{"compound": "alpha-V2O5", "space_group": "Pmmn", "system": "+1.5% uniaxial strain along [010]", "method": "hybrid DFT (HSE06)", "remark": "doubtful: it relaxed to a cell whose proportions differ from the given one's by over 8%; without LO-TO splitting", "highest Γ-point phonon frequency [1/cm]": 1134, "measured": "unstrained V2O5 (Pmmn): highest zone-centre phonon 992 cm⁻¹ (Raman spectroscopy)"}